{"formula": "TiMoSi4", "sg": "F222", "case": "-1% uniaxial strain along [100]", "xc": "DFT-LDA", "density of states within about 0.2 eV of the Fermi level [states/eV per atom]": 0.358}
{"formula": "Ti4C3", "sg": "R3m", "case": "under uniaxial strain of -2% in the [0001] direction", "xc": "DFT (PBEsol)", "volume [Å³ per atom]": 11.2}
{"formula": "AlB2N3", "sg": "P63/mmc", "xc": "GLLB-SC", "electron effective mass [electron masses]": 0.99}
{"formula": "CdPb3Se4", "sg": "C2/m", "case": "-1.5% (100) biaxial strain", "xc": "DFT (r2SCAN)", "lattice constant a [Å]": 14.39, "lattice constant b [Å]": 4.217, "lattice constant c [Å]": 7.336, "density [g/cm³]": 7.946, "mean distance to the nearest neighbour [Å]": 2.939, "shortest distance from Se to its first shell of neighbours [Å]": 2.875}
{"formula": "NbBiLi2S6", "sg": "R-3", "xc": "DFT (PBEsol)", "lattice constant a [Å]": 6.297, "lattice constant c [Å]": 17.92, "density [g/cm³]": 4.114, "mean distance to the nearest neighbour [Å]": 2.449}
{"formula": "ordered In0.25Ga0.75N", "sg": "P3m1", "xc": "DFT (PBEsol)", "calculated smallest direct gap [eV]": 0.690, "experimental value": "In0.25Ga0.75N (alloy, wurtzite, P63mc): band gap = 2.71 eV (film, spectroscopic ellipsometry)"}
{"formula": "rock-salt yttrium antimonide", "case": "fixed YBi cell", "xc": "DFT (PBEsol)", "bulk modulus [GPa]": 51, "experimental value": "unstrained YSb (Fm-3m): bulk modulus = 58 GPa"}
{"formula": "ZnCa5O6", "sg": "Amm2", "xc": "hybrid DFT (HSE06)", "calculated smallest direct gap [eV]": 3.896}
{"formula": "Ni2CoSi6", "sg": "Immm", "xc": "optB86b-vdW", "density of states within about 0.2 eV of the Fermi level [states/eV per atom]": 0.169}
{"formula": "TaTiCSi", "sg": "R3m", "case": "at 6 GPa", "xc": "DFT (PBE)", "change in volume [%]": -3.079}
{"formula": "Mo2SbS2", "sg": "P21/m", "case": "-2% biaxial strain in the (001) plane", "xc": "RPBE", "density of states within about 0.2 eV of the Fermi level [states/eV per atom]": 0.334}
{"formula": "Mg3HgS2Se2", "sg": "Pmm2", "xc": "PET-OMat-S (machine-learned potential)", "lowest optical phonon at the zone centre (negative if imaginary) [cm⁻¹]": 35.95}
{"formula": "Ni4CoSi10", "sg": "Immm", "case": "under uniaxial strain of +3% in the [001] direction", "xc": "MACE-MPA-0 (machine-learned potential)", "energy relative to the unstrained cell [meV/atom]": 5.786, "uniaxial stress, positive in tension [GPa]": 4.620}
{"formula": "TiCdCu2Te4", "sg": "I-42m", "case": "under uniaxial strain of +1% in the [110] direction", "xc": "GLLB-SC", "calculated smallest direct gap [eV]": 1.048}
{"formula": "WMoP3As", "sg": "Cm", "xc": "PET-MAD-S 1.6 (machine-learned potential)", "shear modulus (Hill average) [GPa]": 111.1, "Young's modulus (Hill average) [GPa]": 269.2, "Poisson's ratio (Hill average)": 0.211, "longitudinal speed of sound in a polycrystal [km/s]": 6.139, "transverse speed of sound in a polycrystal [km/s]": 3.714, "elastic Debye temperature [K]": 491.5}
{"formula": "SnSiO3", "sg": "Amm2", "xc": "DFT-LDA", "electron effective mass [electron masses]": 0.46}
{"formula": "GaIn2N3", "sg": "Cm", "case": "+2.4% [001] uniaxial strain, lateral dimensions fixed", "xc": "DFT (PBE)", "energy relative to the unstrained cell [meV/atom]": 5.482, "uniaxial stress, positive in tension [GPa]": 4.966}
{"formula": "TaCuS3", "sg": "Pnma", "case": "(001) biaxial strain, ε∥ = +2.4%, ε⊥ = 0", "xc": "PW91", "hole mass (harmonic mean over directions) [m_e]": 1.186}
{"formula": "Ti2Cl3I3", "sg": "Pm", "case": "+1.5% uniaxial strain along [010]", "xc": "vdW-DF-cx", "remark": "doubtful: so small a gap may close between the k-points", "calculated band gap [eV]": 0.07}
{"formula": "ScSn2TaO6", "sg": "Pmm2", "xc": "MACE-MPA-0 (machine-learned potential)", "formation energy [eV per atom]": -2.46}
{"formula": "TaMgO3", "sg": "Pm-3m", "xc": "DFT (r2SCAN)", "density of states within about 0.2 eV of the Fermi level [states/eV per atom]": 0.290}
{"formula": "TiO2", "sg": "P6222", "xc": "DFT (r2SCAN)", "remark": "doubtful: it includes the strain energy of another functional's geometry", "energy relative to the P3121 structure [meV/atom]": 0.04}
{"formula": "Pr2Mn6Fe11B3", "sg": "R-3m", "xc": "DFT (PBE)", "formation energy [eV per atom]": 0.05}
{"formula": "ordered Ta0.5Nb0.5P", "sg": "Pmma", "xc": "DFT (PBEsol)", "volume [Å³ per atom]": 15.7}
{"formula": "cubic iron(III) fluoride", "sg": "Pm-3m", "case": "+0.8% (001) biaxial strain", "xc": "PBE+U", "volume [Å³ per atom]": 14.9, "experimental value": "unstrained FeF3 (R-3c): volume = 12.98 Å³/atom (diffraction)"}
{"formula": "Pb4C3Ge", "sg": "P3m1", "xc": "vdW-DF-cx", "volume [Å³ per atom]": 22.2}
{"formula": "calcium orthostannate", "sg": "Pbam", "xc": "PBE+D3", "calculated smallest direct gap [eV]": 2.587, "experimental value": "band gap = 5.05 eV"}
{"formula": "Ba3Mg2Bi3", "sg": "P-4m2", "xc": "DFT (PBE)", "density [g/cm³]": 5.627, "mean distance to the nearest neighbour [Å]": 3.487, "lattice constant a [Å]": 4.961, "lattice constant c [Å]": 13.04, "mean distance from the Mg site to its first shell of neighbours [Å]": 3.452}
{"formula": "BiInCs2BrCl5", "sg": "I4mm", "xc": "DFT (PBE)", "calculated smallest direct gap [eV]": 1.433}
{"formula": "SbVP2Cl2", "sg": "P-6m2", "xc": "PBE+D3(BJ)", "remark": "doubtful", "largest spin moment on one atom [μB]": 0.184}
{"formula": "CoFeO4", "case": "two-dimensional structure, biaxially strained in plane by +2%", "xc": "DFT (PBEsol)", "magnetic moment [μB per atom]": 0.50}
{"formula": "HgCdSnSe2S2", "sg": "C2", "case": "on the lattice of HgZnSnSe2S2", "xc": "DFT (PBE)", "calculated band gap [eV]": 0.71}